Relaxed structures from a DFT study of interstitial Ni in NbO2 (I41/a)

They can include metastable forms and reference structures, such as a clean host or a free molecule. Learned potentials proposed many of the starting structures, and made any amorphous part.

A periodic cell (Nb32NiO64, charge +6), relaxed in HSE06 with forces of up to 0.14 eV/Å left:
97
Lattice="-6.8629 -6.8629 -2.9952 -6.8629 6.8629 -2.9952 0 0 -11.981" pbc="T T T"
O -12.012 0.172 -16.485
O -7.095 -5.152 -15.055
O -10.59 -1.7 -15.014
O -10.131 1.732 -14.981
O -7.103 1.768 -14.936
Nb -8.701 -1.686 -14.806
O -6.686 5.131 -14.848
Nb -5.167 -1.594 -13.652
Nb -8.638 1.837 -13.685
Nb -5.092 4.954 -13.635
O -11.959 0.283 -13.511
O -5.136 3.072 -13.458
O -5.192 -3.637 -13.416
O -8.536 -3.239 -13.446
O -8.516 -0.153 -13.413
O -5.241 0.312 -13.417
O -8.711 3.837 -13.433
Nb -11.923 -1.604 -13.28
Nb -5.33 -5.214 -12.165
Nb -8.485 -1.716 -12.159
Nb -1.741 -1.704 -12.167
O -7.291 2.06 -12.092
O -7.248 -5.228 -11.952
O -3.763 -1.754 -11.976
O -3.276 1.712 -11.986
Nb -8.354 5.185 -12.006
O -6.516 5.155 -11.971
O -6.483 -1.782 -11.887
O -9.916 1.688 -11.898
O -10.412 -1.718 -11.847
Nb -11.903 1.61 -11.769
Nb -5.329 1.687 -11.78
Nb -1.759 1.65 -10.655
O -5.116 3.258 -10.563
Nb -4.998 -2.054 -10.531
Nb -8.407 1.71 -10.518
O -8.582 3.865 -10.487
Nb -8.601 -4.999 -10.366
O -5.117 -3.888 -10.442
O -8.53 -3.115 -10.446
O -8.539 -0.283 -10.403
O -1.763 -0.347 -10.433
O -4.942 0.188 -10.409
O -11.916 0.164 -10.319
Ni -6.718 -0.072 -10.198
O -6.449 -1.711 -9.06
Nb -5.078 1.777 -9.111
O -7.074 -5.28 -9.047
O -3.86 -1.791 -8.966
O -9.825 1.755 -8.992
O -3.132 1.757 -9
O -6.647 5.156 -9.001
O -10.592 -1.761 -8.911
O -7.265 2.001 -8.862
Nb -8.74 -1.756 -8.81
Nb -5.137 5.021 -7.626
O -5.168 -3.691 -7.509
Nb -5.101 -1.553 -7.458
O -1.771 -0.437 -7.518
O -8.481 -0.207 -7.523
O -11.993 0.335 -7.49
O -5.24 0.339 -7.544
Nb -8.679 1.782 -7.467
O -8.647 3.838 -7.507
O -8.497 -3.256 -7.426
O -5.13 3.117 -7.416
Nb -12.048 -1.578 -7.321
Nb -5.359 -5.147 -6.111
Nb -8.48 -1.711 -6.116
O -6.498 -1.749 -6.069
O -3.262 1.636 -6.064
O -7.22 -5.185 -6.016
O -10.486 -1.729 -6.022
O -3.787 -1.694 -6.045
O -7.239 1.738 -6.036
O -9.984 1.753 -6.021
O -6.538 5.165 -6.027
Nb -1.768 -1.728 -5.933
Nb -12.001 1.719 -5.817
Nb -5.272 1.728 -5.797
Nb -8.435 5.173 -5.796
Nb -1.743 1.662 -4.703
O -1.731 -0.346 -4.559
O -5.104 -3.773 -4.539
O -8.596 -3.072 -4.509
O -8.579 -0.33 -4.523
O -5.196 0.171 -4.543
O -5.2 3.238 -4.506
O -8.597 3.644 -4.527
Nb -8.648 -4.985 -4.339
Nb -5.148 -1.855 -4.301
Nb -8.596 1.583 -4.336
O -6.679 -1.745 -3.054
Nb -5.037 1.69 -3.144
O -3.646 -1.696 -3.017
O -3.129 1.706 -3.019
O -1.752 -0.18 -1.517

A periodic cell (Nb32NiO64, charge +4), relaxed in HSE06 with forces of up to 0.14 eV/Å left:
97
Lattice="-6.8629 -6.8629 -2.9952 -6.8629 6.8629 -2.9952 0 0 -11.981" pbc="T T T"
Nb -11.986 -1.557 -16.646
O -12.055 0.429 -16.465
Nb -8.7 -1.694 -15.165
O -7.09 -5.049 -14.975
O -10.166 1.654 -14.976
Nb -8.684 4.789 -14.991
O -10.635 -1.651 -14.907
Nb -5.108 -1.841 -13.702
Nb -8.534 1.851 -13.702
O -8.57 -3.014 -13.484
O -8.475 -0.384 -13.508
O -5.086 0.199 -13.474
O -12.177 0.256 -13.459
O -5.102 3.262 -13.435
O -5.183 -3.784 -13.261
O -8.451 3.79 -13.323
Ni -9.989 0.156 -12.379
Nb -5.275 1.711 -12.158
Nb -8.314 -1.818 -12.069
O -7.232 -5.115 -12.024
O -3.687 -1.825 -11.956
O -10.497 -1.714 -11.97
O -7.163 1.683 -11.966
O -9.941 1.951 -12.019
O -6.484 5.188 -11.995
O -6.448 -1.717 -11.941
O -3.214 1.735 -11.897
Nb -5.286 -5.267 -11.845
Nb -11.91 1.673 -11.785
Nb -8.391 5.159 -11.762
Nb -1.692 1.453 -10.639
O -5.17 -3.787 -10.483
O -8.563 -3.039 -10.52
O -1.683 -0.409 -10.539
O -8.531 3.638 -10.482
O -8.476 -0.375 -10.444
O -12.103 0.144 -10.419
O -5.1 0.281 -10.403
O -5.157 3.078 -10.412
Nb -8.578 -5.027 -10.311
Nb -5.103 -1.815 -10.299
Nb -8.579 1.601 -10.341
Nb -5.173 5.026 -10.328
O -7.06 -5.092 -9.047
O -10.615 -1.736 -8.989
O -6.632 -1.733 -9
O -3.59 -1.709 -8.997
Nb -4.981 1.612 -9.025
O -10.112 1.689 -8.976
O -7.065 1.745 -8.994
O -3.079 1.752 -9.015
O -6.673 5.1 -8.927
Nb -8.712 -1.662 -8.828
Nb -8.581 1.87 -7.687
Nb -5.118 -1.678 -7.634
Nb -5.163 4.995 -7.64
O -8.523 -3.198 -7.468
O -8.597 -0.145 -7.47
O -1.701 -0.148 -7.511
O -5.132 0.373 -7.512
O -5.127 3.014 -7.484
O -8.568 3.826 -7.476
O -5.147 -3.619 -7.406
O -12.002 0.398 -7.425
Nb -11.979 -1.48 -7.331
Nb -5.32 -5.174 -6.166
Nb -8.409 -1.666 -6.175
Nb -1.861 -1.691 -6.169
O -10.475 -1.694 -5.958
O -3.755 -1.669 -5.955
O -6.527 -1.65 -5.957
O -7.19 1.735 -6.029
O -3.222 1.729 -6.014
O -10.013 1.839 -5.978
O -6.484 5.126 -5.95
O -7.237 -5.201 -5.935
Nb -5.316 1.742 -5.767
O -5.182 -3.76 -4.664
Nb -1.711 1.709 -4.662
O -8.534 3.776 -4.724
O -8.617 -3.118 -4.453
O -8.603 -0.29 -4.471
O -1.622 -0.295 -4.537
O -5.136 0.34 -4.497
O -5.114 3.11 -4.51
Nb -5.13 -1.814 -4.282
Nb -8.583 1.839 -4.28
Nb -1.569 -1.568 -3.06
O -6.975 1.742 -3.07
Nb -5.003 -4.761 -2.978
O -6.698 -1.732 -2.966
O -3.525 -1.636 -3.001
O -3.058 1.69 -3.02
O -6.619 5.099 -3.009
Nb -4.998 1.732 -2.785
O -1.674 -0.387 -1.459
Nb -1.736 1.628 -1.332

A periodic cell (Nb32NiO64, charge +4), relaxed in HSE06:
97
Lattice="-6.8629 -6.8629 -2.9952 -6.8629 6.8629 -2.9952 0 0 -11.981" pbc="T T T"
Nb -11.992 -1.586 -16.647
O -12.045 0.424 -16.458
Nb -8.702 -1.672 -15.157
O -7.059 -5.052 -14.98
Nb -8.682 4.788 -14.984
O -10.643 -1.66 -14.912
Nb -12.138 1.562 -14.867
O -10.158 1.658 -14.948
Nb -5.106 -1.843 -13.707
Nb -8.535 1.852 -13.695
O -8.515 -3.021 -13.504
O -8.59 -0.375 -13.466
O -5.075 0.199 -13.474
O -12.097 0.285 -13.407
O -5.11 3.261 -13.426
O -5.166 -3.791 -13.267
O -8.5 3.783 -13.305
Ni -10.23 -0.109 -12.268
Nb -5.265 1.706 -12.158
Nb -8.305 -1.868 -12.052
O -7.214 -5.124 -12.002
O -10.478 -1.982 -11.978
O -3.679 -1.815 -11.969
O -6.446 -1.71 -11.955
O -7.155 1.67 -11.983
O -9.926 1.792 -12.002
O -6.493 5.204 -11.995
O -3.194 1.737 -11.916
Nb -8.409 5.167 -11.763
Nb -1.677 1.464 -10.652
O -11.94 0.137 -10.561
O -5.158 -3.747 -10.502
O -8.514 -3.033 -10.491
O -8.545 -0.353 -10.505
O -1.675 -0.399 -10.545
O -8.547 3.631 -10.511
O -5.086 0.31 -10.422
O -5.181 3.059 -10.432
Nb -8.6 -5.036 -10.314
Nb -5.103 -1.823 -10.302
Nb -8.534 1.617 -10.313
Nb -5.18 4.992 -10.334
O -7.111 -5.03 -8.992
O -10.613 -1.722 -8.993
O -6.64 -1.657 -9.02
O -3.589 -1.657 -9.005
Nb -4.972 1.588 -9.013
O -10.07 1.719 -9.005
O -7.034 1.748 -8.973
O -3.06 1.775 -9.029
O -6.68 5.065 -8.925
Nb -5.112 -5.08 -8.789
Nb -8.702 -1.641 -8.82
Nb -8.567 1.884 -7.669
Nb -5.123 -1.674 -7.627
Nb -5.163 4.978 -7.63
O -8.555 -3.176 -7.478
O -8.6 -0.132 -7.462
O -1.683 -0.146 -7.489
O -5.124 0.396 -7.503
O -5.146 3.016 -7.476
O -8.565 3.834 -7.464
O -5.17 -3.556 -7.384
O -11.987 0.395 -7.438
Nb -11.975 -1.475 -7.334
Nb -5.266 -5.181 -6.222
Nb -8.414 -1.658 -6.175
Nb -1.861 -1.705 -6.168
O -7.244 -5.22 -5.996
O -7.194 1.737 -6.012
O -10.004 1.844 -5.966
O -3.253 1.755 -6.026
O -6.476 5.167 -5.969
O -10.473 -1.686 -5.946
O -3.752 -1.663 -5.941
O -6.533 -1.634 -5.94
Nb -5.317 1.753 -5.755
O -5.174 -3.766 -4.689
Nb -1.749 1.711 -4.653
O -8.515 3.794 -4.715
O -1.644 -0.299 -4.551
O -8.612 -0.273 -4.463
O -5.134 0.339 -4.488
O -5.125 3.127 -4.5
O -8.608 -3.109 -4.444
Nb -5.137 -1.818 -4.286
Nb -8.581 1.848 -4.274
Nb -1.573 -1.545 -3.058
O -6.979 1.736 -3.051
Nb -4.997 -4.746 -3.007
O -6.706 -1.695 -2.957
O -3.526 -1.642 -3.004
O -3.059 1.705 -3.004
O -6.624 5.103 -3.007
Nb -4.998 1.731 -2.79
O -1.672 -0.382 -1.462
Nb -1.7 1.652 -1.347

A periodic cell (Nb32NiO64, charge +3, net moment 1 μB), relaxed in HSE06 with forces of up to 0.17 eV/Å left:
97
Lattice="-6.8629 -6.8629 -2.9952 -6.8629 6.8629 -2.9952 0 0 -11.981" pbc="T T T"
O -12.033 0.169 -16.518
O -7.078 -5.194 -15.053
O -10.563 -1.686 -14.975
O -10.127 1.747 -14.984
O -7.043 1.791 -15.035
Nb -8.409 -1.704 -14.77
Nb -8.588 1.881 -13.672
Nb -5.173 4.981 -13.743
Nb -11.836 -1.605 -13.62
O -5.274 -3.633 -13.514
O -8.556 -3.303 -13.473
O -5.259 0.337 -13.531
O -12.043 0.505 -13.475
O -8.596 3.796 -13.462
Nb -5.478 -1.546 -13.448
O -8.597 -0.1 -13.449
O -5.14 3.04 -13.292
Nb -5.274 -5.194 -12.216
Nb -8.397 -1.728 -12.217
Nb -1.934 -1.708 -12.14
O -7.237 -5.169 -11.991
O -3.86 -1.718 -12.044
O -7.215 1.717 -11.986
O -3.277 1.67 -12.031
O -6.487 5.189 -12.006
O -10.65 -1.833 -11.912
O -10.042 1.872 -11.94
O -6.491 -1.697 -11.775
Nb -8.415 5.188 -11.83
Nb -5.325 1.667 -11.734
Ni -10.421 0.004 -11.527
O -5.185 -3.791 -10.698
Nb -1.736 1.577 -10.697
Nb -8.601 -4.963 -10.486
O -8.577 -3.089 -10.463
O -8.627 -0.294 -10.532
O -1.739 -0.344 -10.49
O -5.149 3.204 -10.467
O -8.482 3.646 -10.527
O -5.121 0.164 -10.415
O -12.107 0.339 -10.376
Nb -8.576 1.663 -10.291
Nb -5.103 -1.866 -10.204
Nb -5.047 1.707 -9.138
Nb -8.437 5.143 -9.148
O -7.163 -5.045 -8.978
Nb -5.164 -4.79 -9.043
O -10.656 -1.718 -9.026
O -6.711 -1.716 -8.994
O -10.126 1.696 -8.991
O -3.081 1.707 -8.962
O -3.529 -1.727 -8.941
O -7.058 1.696 -8.918
O -6.46 5.168 -8.944
Nb -8.626 -1.676 -8.793
Nb -5.111 -1.914 -7.68
Nb -8.613 1.861 -7.655
O -8.585 -3.218 -7.473
O -12.029 0.204 -7.464
O -5.135 0.242 -7.507
O -8.584 3.779 -7.46
O -8.579 -0.166 -7.419
O -1.633 -0.191 -7.425
O -5.184 3.081 -7.429
Nb -5.211 5.135 -7.366
O -5.188 -3.856 -7.284
Nb -5.328 1.564 -6.156
Nb -8.494 -1.698 -6.132
O -7.238 -5.175 -6.009
O -10.436 -1.741 -5.981
O -6.466 -1.691 -5.958
O -3.661 -1.736 -6.004
O -9.978 1.721 -6.019
O -7.195 1.687 -5.99
O -3.142 1.702 -6.047
O -6.595 5.115 -6.007
Nb -11.882 1.714 -5.876
Nb -5.328 -5.253 -5.758
O -5.124 3.013 -4.712
Nb -5.003 -1.651 -4.628
O -5.088 0.356 -4.577
Nb -1.765 1.581 -4.599
O -8.634 3.634 -4.564
O -5.152 -3.718 -4.533
O -8.539 -3.096 -4.482
O -8.547 -0.315 -4.483
O -1.717 -0.325 -4.502
Nb -8.618 -4.994 -4.328
Nb -8.605 1.58 -4.34
Nb -5.176 4.957 -4.282
O -6.467 -1.667 -3.223
O -3.825 -1.679 -3.042
O -3.137 1.764 -3.046
Nb -5.057 2.037 -2.984
O -6.757 5.088 -3.019
Nb -1.81 -1.716 -2.828
O -1.765 -0.2 -1.56

A periodic cell (Nb32NiO64, charge +2), relaxed in HSE06 with forces of up to 0.16 eV/Å left:
97
Lattice="-6.8629 -6.8629 -2.9952 -6.8629 6.8629 -2.9952 0 0 -11.981" pbc="T T T"
O -12.025 0.175 -16.53
O -10.139 1.739 -14.976
O -7.065 1.788 -15.014
O -10.571 -1.669 -14.932
Nb -8.404 -1.7 -14.767
Nb -8.611 1.862 -13.674
Nb -5.147 4.988 -13.745
Nb -11.831 -1.488 -13.573
O -12.058 0.429 -13.554
O -5.247 -3.599 -13.536
O -8.512 -3.306 -13.489
Nb -5.465 -1.528 -13.459
O -5.255 0.352 -13.534
O -8.601 3.788 -13.454
O -8.601 -0.11 -13.445
O -5.137 3.05 -13.3
Nb -5.317 -5.161 -12.251
Nb -8.4 -1.728 -12.22
O -10.601 -1.958 -12.059
Nb -1.92 -1.707 -12.147
O -7.212 -5.158 -11.981
O -3.844 -1.696 -12.035
O -10.051 1.738 -11.968
O -7.229 1.717 -11.983
O -3.276 1.676 -12.007
O -6.426 5.154 -11.924
O -6.483 -1.69 -11.783
Nb -8.416 5.162 -11.829
Nb -5.337 1.692 -11.742
Ni -10.672 -0.193 -11.434
O -5.155 -3.78 -10.694
Nb -1.722 1.576 -10.674
O -8.577 -3.091 -10.505
O -1.687 -0.355 -10.48
O -8.64 -0.32 -10.512
O -5.184 3.224 -10.486
O -8.529 3.634 -10.504
O -5.144 0.181 -10.431
Nb -8.588 -4.979 -10.347
O -12.076 0.407 -10.32
Nb -8.58 1.611 -10.286
Nb -5.098 -1.854 -10.219
Nb -8.456 5.155 -9.151
Nb -4.99 1.724 -9.149
O -7.047 -5.099 -8.967
Nb -5.11 -4.729 -9.013
O -10.661 -1.77 -9.005
O -6.717 -1.751 -9.001
O -10.111 1.71 -8.975
O -3.082 1.699 -8.967
O -6.473 5.171 -8.967
O -3.516 -1.703 -8.94
O -7.056 1.697 -8.939
Nb -8.634 -1.718 -8.803
Nb -5.113 -1.882 -7.69
Nb -8.599 1.857 -7.659
O -8.57 -0.188 -7.456
O -1.635 -0.194 -7.483
O -5.166 0.24 -7.535
O -5.199 3.083 -7.456
O -8.572 3.79 -7.483
O -8.573 -3.244 -7.433
O -12.03 0.224 -7.448
Nb -5.182 5.133 -7.407
O -5.156 -3.819 -7.278
Nb -5.328 1.587 -6.197
Nb -8.463 -1.704 -6.133
O -7.236 -5.161 -5.993
O -10.42 -1.729 -5.988
O -6.459 -1.695 -5.971
O -3.679 -1.711 -6.017
O -9.97 1.715 -6.031
O -7.21 1.687 -5.97
O -3.253 1.698 -6.015
O -6.606 5.166 -5.981
Nb -11.878 1.728 -5.873
Nb -5.358 -5.235 -5.74
Nb -1.753 1.595 -4.686
O -5.183 3.03 -4.717
Nb -4.977 -1.598 -4.584
O -5.116 0.368 -4.574
O -8.656 3.636 -4.562
O -5.143 -3.712 -4.527
O -8.556 -3.091 -4.471
O -8.555 -0.318 -4.482
O -1.732 -0.335 -4.502
Nb -8.628 -4.996 -4.321
Nb -8.615 1.58 -4.337
Nb -5.176 4.967 -4.276
O -6.467 -1.658 -3.231
O -7.068 -5.183 -3.088
O -3.818 -1.664 -3.043
O -3.168 1.772 -3.027
Nb -5.044 2.05 -3.002
O -6.747 5.085 -2.998
Nb -1.723 -1.705 -2.832
O -1.789 -0.189 -1.555

A periodic cell (Nb32NiO64, charge +2), relaxed in HSE06 with forces of up to 0.16 eV/Å left:
97
Lattice="-6.8629 -6.8629 -2.9952 -6.8629 6.8629 -2.9952 0 0 -11.981" pbc="T T T"
O -12.016 0.142 -16.529
O -7.07 -5.182 -15.065
O -10.141 1.736 -14.955
O -7.074 1.807 -15.016
O -10.575 -1.681 -14.936
Nb -8.413 -1.68 -14.77
Nb -5.149 4.976 -13.767
Nb -8.593 1.893 -13.675
Nb -11.904 -1.52 -13.638
O -5.25 -3.615 -13.545
O -8.525 -3.29 -13.482
Nb -5.459 -1.517 -13.47
O -12.01 0.39 -13.465
O -5.26 0.356 -13.523
O -8.6 3.812 -13.457
O -8.626 -0.088 -13.419
O -5.144 3.057 -13.297
Nb -5.31 -5.167 -12.243
Nb -8.375 -1.726 -12.217
Nb -1.926 -1.698 -12.15
O -7.207 -5.167 -11.972
O -10.649 -1.793 -12.046
O -3.85 -1.702 -12.043
O -7.219 1.738 -11.99
O -3.271 1.689 -12.006
O -6.456 5.152 -11.96
O -10.013 1.92 -11.909
O -6.472 -1.707 -11.788
Nb -8.474 5.189 -11.824
Nb -5.327 1.693 -11.741
Ni -10.327 0.047 -11.518
O -5.162 -3.783 -10.691
Nb -1.725 1.59 -10.662
O -8.607 -3.072 -10.534
O -8.572 -0.308 -10.501
O -1.695 -0.343 -10.487
O -12.035 0.374 -10.457
O -8.483 3.672 -10.48
O -5.134 0.16 -10.43
O -5.164 3.239 -10.449
Nb -8.602 -4.961 -10.346
Nb -8.552 1.664 -10.278
Nb -5.115 -1.864 -10.212
Nb -5.001 1.702 -9.165
Nb -8.464 5.204 -9.148
O -7.061 -5.063 -8.96
Nb -5.119 -4.743 -9.011
O -6.719 -1.764 -9
O -10.64 -1.729 -8.983
O -10.095 1.698 -8.97
O -3.093 1.704 -8.967
O -6.528 5.221 -9.019
O -3.536 -1.707 -8.924
Nb -12.22 1.445 -8.916
O -7.044 1.71 -8.898
Nb -8.68 -1.712 -8.798
Nb -5.142 -1.894 -7.669
Nb -8.597 1.881 -7.644
O -8.559 -0.182 -7.466
O -1.652 -0.157 -7.505
O -12.029 0.24 -7.464
O -5.165 0.252 -7.525
O -5.189 3.035 -7.473
O -8.602 3.816 -7.49
Nb -5.192 4.883 -7.465
O -8.551 -3.24 -7.406
O -5.189 -3.827 -7.254
Nb -8.467 -1.685 -6.134
O -7.226 -5.195 -5.974
O -10.416 -1.73 -6.003
O -3.714 -1.695 -6.001
Nb -5.337 1.408 -6.024
O -9.983 1.713 -6.033
O -7.227 1.704 -5.992
O -3.27 1.711 -6.039
O -6.606 5.145 -5.959
O -6.461 -1.684 -5.95
Nb -11.888 1.693 -5.827
Nb -8.544 5.177 -5.832
Nb -1.772 1.624 -4.696
O -5.184 3.013 -4.734
Nb -4.98 -1.918 -4.564
O -8.683 3.644 -4.575
O -5.128 -3.806 -4.536
O -8.551 -3.08 -4.469
O -8.562 -0.3 -4.479
O -1.744 -0.305 -4.48
O -5.14 0.364 -4.509
Nb -8.62 -4.985 -4.318
Nb -8.625 1.605 -4.336
Nb -5.166 4.947 -4.299
O -6.471 -1.665 -3.233
O -3.85 -1.691 -3.039
O -3.169 1.794 -3.022
Nb -5.038 2.049 -2.999
O -6.746 5.084 -3.034
O -1.814 -0.179 -1.554

A periodic cell (Nb32NiO64), relaxed in HSE06 with forces of up to 0.20 eV/Å left:
97
Lattice="-6.8629 -6.8629 -2.9952 -6.8629 6.8629 -2.9952 0 0 -11.981" pbc="T T T"
O -11.993 0.189 -16.429
O -7.039 -5.135 -15.007
O -10.609 -1.722 -14.955
O -10.087 1.707 -14.951
O -7.029 1.743 -14.953
Nb -8.703 -1.756 -14.799
Nb -5.108 -1.567 -13.666
Nb -8.563 1.919 -13.646
Nb -5.127 5.002 -13.64
O -8.443 -0.202 -13.507
O -12.081 0.32 -13.504
O -5.138 0.332 -13.478
O -5.132 3.093 -13.466
O -8.52 3.83 -13.502
O -5.127 -3.61 -13.443
O -8.548 -3.269 -13.418
Nb -12.031 -1.596 -13.297
Ni -10.062 0.246 -12.453
Nb -5.301 -5.14 -12.15
Nb -1.835 -1.7 -12.16
Nb -8.342 -1.753 -12.123
O -7.206 -5.145 -11.976
O -10.462 -1.69 -11.952
O -6.46 -1.738 -11.981
O -3.738 -1.706 -11.981
O -7.203 1.718 -12.004
O -3.246 1.718 -12.013
O -6.501 5.144 -11.987
O -9.939 2.007 -11.92
Nb -11.94 1.723 -11.766
Nb -5.288 1.707 -11.816
Nb -8.409 5.152 -11.8
Nb -1.712 1.564 -10.666
O -5.136 -3.782 -10.503
O -8.572 -3.084 -10.498
O -1.7 -0.331 -10.465
O -5.148 0.172 -10.522
O -5.151 3.241 -10.518
O -8.484 3.636 -10.458
O -8.462 -0.366 -10.421
O -12.068 0.205 -10.398
Nb -8.593 -5.004 -10.321
Nb -5.112 -1.88 -10.306
Nb -8.572 1.572 -10.323
Nb -5.012 1.702 -9.166
O -7.065 -5.095 -9.027
O -6.646 -1.767 -9.006
O -10.603 -1.71 -8.983
O -3.587 -1.739 -9.01
O -10.096 1.684 -8.977
O -3.108 1.709 -8.977
O -7.039 1.73 -8.941
O -6.671 5.146 -8.912
Nb -8.693 -1.712 -8.792
Nb -5.119 -1.597 -7.663
Nb -8.578 1.871 -7.669
Nb -5.14 5.005 -7.625
O -8.567 -0.183 -7.451
O -1.683 -0.172 -7.524
O -11.999 0.333 -7.474
O -5.139 0.322 -7.477
O -5.135 3.102 -7.485
O -8.583 3.774 -7.477
O -5.138 -3.596 -7.372
O -8.555 -3.244 -7.427
Nb -11.984 -1.574 -7.297
Nb -1.844 -1.694 -6.161
Nb -5.314 -5.135 -6.114
Nb -8.408 -1.707 -6.144
O -7.221 -5.139 -5.968
O -6.504 -1.695 -5.964
O -3.741 -1.697 -5.969
O -9.947 1.722 -5.986
O -7.21 1.725 -6.008
O -3.253 1.737 -6.027
O -6.499 5.145 -5.992
O -10.46 -1.706 -5.945
Nb -11.852 1.715 -5.801
Nb -5.301 1.713 -5.831
Nb -8.411 5.152 -5.824
Nb -1.728 1.588 -4.666
O -5.122 -3.774 -4.478
O -8.571 -3.087 -4.495
O -8.559 -0.338 -4.461
O -1.694 -0.311 -4.478
O -5.143 0.193 -4.523
O -5.139 3.256 -4.542
O -8.563 3.627 -4.518
Nb -8.577 -5.006 -4.324
Nb -5.126 -1.856 -4.329
Nb -8.566 1.573 -4.32
Nb -5.009 1.725 -3.184
O -6.651 -1.749 -3.019
O -3.593 -1.712 -3.042
O -3.1 1.722 -2.989
O -6.651 5.167 -2.96
O -1.693 -0.177 -1.55

A periodic cell (Nb32NiO64, charge -1, net moment 1 μB), relaxed in HSE06 with forces of up to 0.16 eV/Å left:
97
Lattice="-6.8629 -6.8629 -2.9952 -6.8629 6.8629 -2.9952 0 0 -11.981" pbc="T T T"
O -11.979 0.176 -16.405
O -7.034 -5.146 -15.01
O -10.079 1.711 -14.96
O -7.023 1.753 -14.955
O -10.598 -1.735 -14.943
Nb -8.7 -1.763 -14.798
Nb -5.11 -1.571 -13.666
Nb -8.56 1.92 -13.653
Nb -5.123 5 -13.643
O -8.446 -0.199 -13.526
O -5.139 0.33 -13.492
O -5.133 3.098 -13.453
O -8.505 3.835 -13.515
O -5.119 -3.623 -13.439
O -8.535 -3.276 -13.418
O -12.074 0.377 -13.442
Nb -12.027 -1.621 -13.277
Ni -10.055 0.273 -12.44
Nb -1.835 -1.694 -12.162
Nb -5.306 -5.154 -12.127
Nb -8.349 -1.753 -12.124
O -7.21 -5.15 -11.978
O -10.427 -1.676 -11.964
O -6.458 -1.748 -11.983
O -3.734 -1.709 -11.981
O -7.207 1.711 -12.01
O -3.252 1.717 -12.009
O -6.496 5.154 -11.991
O -9.932 2.043 -11.938
Nb -5.291 1.701 -11.809
Nb -11.936 1.758 -11.779
Nb -8.395 5.152 -11.801
Nb -1.712 1.568 -10.672
O -5.137 -3.778 -10.514
O -8.566 -3.086 -10.5
O -1.69 -0.329 -10.47
O -5.161 0.152 -10.543
O -5.184 3.201 -10.464
O -8.487 3.632 -10.463
O -8.443 -0.376 -10.411
O -12.067 0.235 -10.433
Nb -8.596 -5.011 -10.314
Nb -5.112 -1.868 -10.292
Nb -8.587 1.574 -10.339
Nb -5.006 1.673 -9.152
O -7.077 -5.071 -9.009
O -6.639 -1.776 -8.983
O -10.6 -1.717 -8.99
O -3.572 -1.736 -9.017
O -10.106 1.673 -8.986
O -7.057 1.695 -8.963
O -3.098 1.695 -8.992
O -6.718 5.165 -8.891
Nb -8.699 -1.71 -8.802
Nb -5.098 -1.607 -7.655
Nb -8.585 1.866 -7.685
Nb -5.142 5.029 -7.668
O -1.695 -0.165 -7.534
O -11.999 0.33 -7.479
O -5.146 0.322 -7.465
O -5.145 3.063 -7.529
O -8.59 3.76 -7.465
O -8.561 -3.243 -7.424
O -8.574 -0.185 -7.45
O -5.149 -3.58 -7.337
Nb -11.978 -1.577 -7.303
Nb -1.807 -1.692 -6.164
Nb -5.321 -5.134 -6.111
Nb -8.401 -1.708 -6.15
O -7.228 -5.14 -5.967
O -6.504 -1.688 -5.961
O -3.74 -1.694 -5.959
O -9.95 1.712 -5.98
O -7.22 1.723 -6.01
O -3.26 1.746 -6.026
O -6.504 5.144 -6.001
O -10.456 -1.7 -5.949
Nb -5.31 1.726 -5.85
Nb -11.853 1.702 -5.784
Nb -8.402 5.15 -5.823
Nb -1.739 1.588 -4.669
O -5.149 3.268 -4.56
O -5.122 -3.779 -4.463
O -8.568 -3.093 -4.504
O -1.715 -0.302 -4.457
O -5.15 0.204 -4.522
O -8.56 3.624 -4.505
O -8.554 -0.343 -4.445
Nb -8.58 -5.008 -4.321
Nb -5.111 -1.856 -4.333
Nb -8.564 1.571 -4.327
Nb -5.013 1.734 -3.197
O -6.644 -1.76 -3.022
O -3.591 -1.723 -3.037
O -3.108 1.737 -2.982
O -6.645 5.176 -2.967
O -1.7 -0.171 -1.556
